- cesium tin fluoride (CsSnF3) (R3m): r2SCAN+rVV10 volume 21.9 Å^3/atom; vs observed: CsSnF3 (P21/c): volume = 22.72 Å³/atom (296 K, diffraction)
- Hf (Im-3m): DFT (PBE) formation energy 0.18 eV atom⁻¹
- InP (dopant: Cd, dopant density: 1.1×10¹⁵/cm³, applied strain: +0.6%): effective-mass theory with HSE06 parameters and dopant level (remark: the next with an even envelope) energy gap to the next level 29.0 meV
- Nb-Rh compound NbRh4 (R-3m): DFT (PBE) total magnetic moment per atom 0.00 μB/atom